crystal & space group & case & functional & result & experiment \\
\hline
Na2TlNbO4 & I-42m & (001) in-plane biaxial strain of -2% & DFT-HSE06 & calculated band gap 4.46 eV & - \\
MgCaScIn & F-43m & - & PET-OMAD-S (machine-learned potential) & bulk modulus B 45 GPa & - \\
HoCo3B2 & P6/mmm & +1.5% uniaxial strain along [11-20] & LDA+U & net magnetic moment μ 0.67 Bohr magnetons per atom & unstrained HoCo3B2 (P6/mmm): saturation moment per atom 1.627 μB (magnetization at 4.2 K up to 7 T) \\
Hf2GeS4Se2 & Cm & on the lattice of Hf2ZrS4Se2 & r2SCAN+D3(BJ) & calculated band gap 0.48 eV & - \\